| Crystal | Symmetry | Case | Method | Remark | Result | expt. |
|---|---|---|---|---|---|---|
| Sc2Ir11AuIn2 | I4/mmm | - | PET-OMat-S (machine-learned potential) | without LO-TO splitting | highest zone-center phonon 261 cm⁻¹ | - |
| CoNi₂Al intermetallic | P4/mmm | cell parameters taken from CoNi₂Ga | GGA-PBEsol | - | density of states within about 0.2 eV of the Fermi level 1.061 states/eV per atom; mean Fermi velocity 2.129 10⁵ m/s; spin polarisation near the Fermi level -65.91 %; largest spin moment on one atom 1.138 μB; magnetocrystalline anisotropy (positive for an easy axis) 0.120 meV/atom; magnetocrystalline anisotropy per volume (positive for an easy axis) 1.742 MJ/m³ | - |
| yttrium molybdenum oxide (Y₅Mo₂O₁₂) | C2/m | - | r2SCAN meta-GGA | - | lattice constant a 12.26 Å; lattice constant b 5.716 Å; lattice constant c 7.517 Å; density 5.492 g/cm³; mean distance to the nearest neighbour 2.110 Å; β of the conventional cell 108.1 ° | a = 12.238, b = 5.718, c = 7.484 Å (single crystal, single-crystal X-ray diffraction, on the paper's own axes) |
| POCl₃ | Pmn2₁ | under an applied pressure of 3 GPa | HSE06+D3 | - | calculated band gap 6.4 eV | - |
| Ba₂SrIn₃Ge₃H₃ | R3 | - | HSE12 | - | reflectance at 589 nm 39.20 %; refractive index at 589 nm 4.206; extinction coefficient at 589 nm 0.755; refractive index at 193 nm 0.913; extinction coefficient at 193 nm 2.061 | - |
| cadmium bismuth sulfide (CdBi₂S₄) | C2/m | - | r2SCAN meta-GGA | - | formation energy -0.6 eV per atom | - |
| ordered Sc₂S₀.₅Se₂.₅ | C2/m | uniaxial [100] strain of +2.4% | HSE06 hybrid DFT | doubtful | calculated smallest direct gap 0.578 eV | - |
| ordered SnSe₁.₅Te₀.₅ | P6̄m2 | - | r2SCAN+rVV10 | - | density of states within about 0.4 eV of the Fermi level 0.422 states/eV per atom | - |
| Sc2InSe4Cl | C2/m | - | GGA-PBEsol | - | density 5.406 g/cm³; mean distance to the nearest neighbour 2.729 Å; lattice constant a 12.61 Å; lattice constant b 3.767 Å; lattice constant c 7.814 Å; β of the conventional cell 113.0 ° | - |
| Zn₃Pb₂S₄Se | I4̄m2 | cell parameters taken from Zn₃Hg₂S₄Se | r2SCAN-L | doubtful: the gap is so narrow that the bands may be crossed or inverted | calculated smallest direct gap 1.014 eV | - |
| C₃₆H₃₀O₆ | P1̄ | - | rVV10 | doubtful: the cell isn't fully relaxed | formation energy -0.2 eV per atom | - |
| RbIrSbO6 | P312 | - | SevenNet-0 (machine-learned potential) | - | volume 17 Å³ per atom | - |